HfGeZrTiO8 (I-4), +0.8% biaxial strain in the (001) plane; DFT (PBEsol); calculated smallest direct gap 3.390 eV
SiSe2, ultrathin sheet; DFT (PBE); calculated smallest direct gap 1.084 eV
trigonal InGaP2 (P3m1), uniaxial [11-20] strain of +1%; HSE06@PBE; calculated smallest direct gap 1.369 eV [experiment: unstrained Ga0.5In0.5P (alloy, F-43m): band gap 1.98 eV]
orthorhombic Zn2Hg2S3Se (Pmm2), uniaxial [100] strain of -1.6%; HSE06@PBE; calculated smallest direct gap 1.210 eV
rhombohedral InGaAsSb (R3m), at a pressure of 6 GPa; DFT (LDA); calculated smallest direct gap 0.219 eV
rhombohedral La2ScAlO6 (R-3), fixed La2LuAlO6 cell; DFT (PBEsol); calculated smallest direct gap 4.359 eV
In3GaSe3S (P3m1), +0.75% biaxial strain in the (0001) plane; PBE+D3(BJ); calculated smallest direct gap 0.319 eV
wurtzite GaAs (P6_3mc); GLLB-SC; calculated smallest direct gap 0.998 eV [experiment: GaAs (zincblende, F-43m): band gap 1.43 eV]
trigonal AlBN2 (P3m1), biaxially strained by -3% in the (0001) plane; DFT (PBE); calculated smallest direct gap 4.441 eV
tetragonal Cs2NaLaCl6 (P4/mmm); HSE06@PBE; calculated smallest direct gap 5.361 eV
TiPtS4 (P2/m), on the lattice of TiPtSe4; DFT (PBE); calculated smallest direct gap 0.400 eV
monoclinic In4GaAlN6 (Cm), +2% strain along the [001] axis, no transverse cell relaxation; DFT (PBE); calculated smallest direct gap 0.311 eV
GeSi2O6 (C222), at 12 GPa; PBE0@PBE; calculated smallest direct gap 7.542 eV
Al2PSb (P-4m2); PBE0; calculated smallest direct gap 1.950 eV
Ta2O5 (Cmmm), -2% biaxial strain in the (100) plane; HSE06@PBE; calculated smallest direct gap 4.569 eV [experiment: unstrained Ta2O5 (Amm2): band gap 4.0 eV (powder, diffuse reflectance)]
rhombohedral BiAlO3 (R3m); HSE06@PBE; calculated smallest direct gap 4.016 eV
cubic ZrCoP (F-43m); HSE03; calculated smallest direct gap 2.633 eV
trigonal Mg2PI (P3m1), fixed Mg2PBr cell; RPBE+D3; calculated smallest direct gap 2.912 eV
trigonal TiSnS3Se (P3m1); PBEsol0 (remark: doubtful: the step to a band edge, which was taken from another method's bands, may not hold here); calculated smallest direct gap 1.465 eV
MgZnO2 (I41/amd), +0.5% uniaxial strain along [100]; PBEsol+D3; calculated smallest direct gap 3.243 eV [experiment: MgZnO2 (alloy, P63mc): band gap 4.5 eV (film)]
trigonal Te, uniaxial [1-100] strain of -1%; r2SCAN+D4; calculated smallest direct gap 0.328 eV [experiment: unstrained Te (P3121): band gap 0.33 eV (298 K)]
LiBr (P63/mmc), -3% biaxial strain in the (10-10) plane; PBE+D2; calculated smallest direct gap 5.279 eV [experiment: unstrained LiBr (rock salt, Fm-3m): band gap 7.6 eV (mostly low-temperature values)]
tetragonal MgHg4S5 (I-4), uniaxial [110] strain of -3%; DFT (r2SCAN); calculated smallest direct gap 0.497 eV
Hg2BrI (I4mm); PBE0@PBE (remark: doubtful: the k-points may have missed a band edge, or a crossing of bands); calculated smallest direct gap 3.553 eV
cuprite (Cu2O), biaxially strained by +0.8% in the (001) plane; GW (G0W0 from PBE); calculated smallest direct gap 1.158 eV [experiment: unstrained Cu2O (cuprite, Pn-3m): band gap 2.1 eV]
tetragonal SnSi3 (P-4m2), +2% (110) biaxial strain, out-of-plane dimension fixed; GW (G0W0 from PBE); calculated smallest direct gap 0.801 eV
BaSrHfTiO6 (Pmm2); HSEsol; calculated smallest direct gap 4.067 eV
wurtzite InAs (P6_3mc); hybrid DFT (HSE06); calculated smallest direct gap 0.279 eV [experiment: InAs (wurtzite, P63mc): band gap 0.48 eV (nanostructure, 10 K, polarized photocurrent spectroscopy)]
alpha-alane (AlH3), uniaxial [0001] strain of -2%; HSE06@PBE; calculated smallest direct gap 3.554 eV [experiment: unstrained AlH3 (R-3c): optical gap 3.72 eV (powder, UV-vis diffuse reflectance absorption edge)]
β-GaS (P63/mmc), +0.75% uniaxial strain along [1-100]; PBEsol+D3(BJ); calculated smallest direct gap 1.476 eV [experiment: unstrained GaS (hexagonal, P63/mmc): smallest direct gap 3.05 eV]
tetragonal HfZr2TiO8 (I-42m); PBE0; calculated smallest direct gap 6.033 eV
cubic GaP, fixed AlP cell; hybrid DFT (HSE06); calculated smallest direct gap 2.921 eV [experiment: unstrained GaP (zincblende, F-43m): smallest direct gap 2.78 eV (300 K, at zone centre)]